Computed values

tetragonal FeF2 in P42/mnm; AM05 (remark: not the ground state); volume: 12.0 Å³ per atom [measured: volume 12.16 Å³/atom (diffraction)]
rhombohedral ordered Cd3P0.5As1.5 in R-3m; PBE+D3(BJ); volume: 25.3 Å³ per atom
tetragonal SrBaHf2O6 in P4/mmm; GGA-PBE; volume: 14.7 Å³ per atom
monoclinic HfSi5N8 in Pm, +2.4% biaxial strain in the (001) plane; PET-MAD-S 1.6+D3(BJ) (machine-learned potential); volume: 11.6 Å³ per atom
cubic Sr3Cd in Fm-3m; PW91; volume: 39.1 Å³ per atom
orthorhombic Cd3Se2Te in Cmc21, -2% biaxial strain in the (010) plane; bond-order (force field); volume: 28.9 Å³ per atom
monoclinic ZrPtS4 in P2/m, +0.8% biaxial strain in the (100) plane; r2SCAN+D3(BJ)-ATM; volume: 21.1 Å³ per atom
monoclinic SrAl6ZrO12 in C2, -1% biaxial strain in the (100) plane; SevenNet-l3i5+D3(BJ) (machine-learned potential); volume: 11.9 Å³ per atom
monoclinic Sb2S3 in C2/m; LDA (remark: doubtful: it relaxed to a cell whose proportions differ from the given one's by over 8%); volume: 22.9 Å³ per atom [measured: Sb2S3 (Pnma): volume 24.25 Å³/atom (173 K, diffraction)]
hexagonal KY3S3TeSe in P-6; PET-OMat-S (machine-learned potential); volume: 40.8 Å³ per atom
Lu2AlGaO6 in Cm; MACE-MPA-0 (machine-learned potential); volume: 12.2 Å³ per atom
rhombohedral FePd in R-3m; PET-OMat-S (machine-learned potential); volume: 13.9 Å³ per atom
infinite-layer SrFeO2; SevenNet-l3i5 (machine-learned potential); volume: 14.4 Å³ per atom [measured: volume 13.84 Å³/atom (diffraction)]
NiAg7 in Cmmm; GGA-PBE; volume: 16.9 Å³ per atom
CrFeCo6Si8 in R3; GGA-PBEsol; volume: 10.8 Å³ per atom
2H-WSe2; GFN1-xTB (tight binding); volume: 18.9 Å³ per atom [measured: volume 20.15 Å³/atom (diffraction)]
CuAu-ordered Al0.5In0.5As, +2.4% biaxial strain in the (001) plane; GGA-PBEsol; volume: 25.9 Å³ per atom
rhombohedral Ag2Nb2O3Se3 in R3, at 4 GPa; SevenNet-0 (machine-learned potential); volume: 16.9 Å³ per atom
MnGeO3 ilmenite, at 10 GPa; SevenNet-l3i5 (machine-learned potential); volume: 10.4 Å³ per atom [measured: MnGeO3 (Pbca) at ambient pressure: volume 12.20 Å³/atom (diffraction)]
trigonal TiSnS3Se in P3m1, +1.6% biaxial strain in the (0001) plane; LDA; volume: 20.7 Å³ per atom
trigonal ordered MoS1.75Se0.25 in P3m1, at 3 GPa; MACE-MPA-0+D3(BJ) (machine-learned potential); volume: 17.4 Å³ per atom
orthorhombic K2CaTiO4 in Pmm2; MACE-MPA-0 (machine-learned potential); volume: 14.6 Å³ per atom
Sr2AlSbO6 in Fm-3m; GGA-PBE; volume: 12.2 Å³ per atom
orthorhombic ZnSiO3 in Imm2, +2% biaxial strain in the (010) plane; PET-OMat-S (machine-learned potential); volume: 9.3 Å³ per atom [measured: unstrained ZnSiO3 (C2/c): volume 11.05 Å³/atom (diffraction)]
Nb4FeSi in P4/mcc; GGA-PBE; volume: 16.1 Å³ per atom
monoclinic PtPd2NiSi4 in Pm, +3% uniaxial strain along [010]; PET-OMAD-S (machine-learned potential); volume: 14.1 Å³ per atom
hexagonal Mg2Ni in P6222, +2.4% biaxial strain in the (10-10) plane; GGA-PBEsol; volume: 17.1 Å³ per atom [measured: unstrained Mg2Ni (P6222): volume 17.25 Å³/atom (diffraction)]
monoclinic Sc3NiSi3 in C2/m; BLYP; volume: 17.6 Å³ per atom
RhCo in R-3m; GGA-PBE; volume: 12.8 Å³ per atom
trigonal In3AlPAs3 in P3m1; MS2; volume: 26.1 Å³ per atom
orthorhombic NbMoV2O8 in Pmmm, -0.8% biaxial strain in the (001) plane; SevenNet-l3i5 (machine-learned potential); volume: 11.4 Å³ per atom
CdI2-type SnSe2; r2SCAN+rVV10; volume: 26.3 Å³ per atom [measured: volume 25.73 Å³/atom (diffraction)]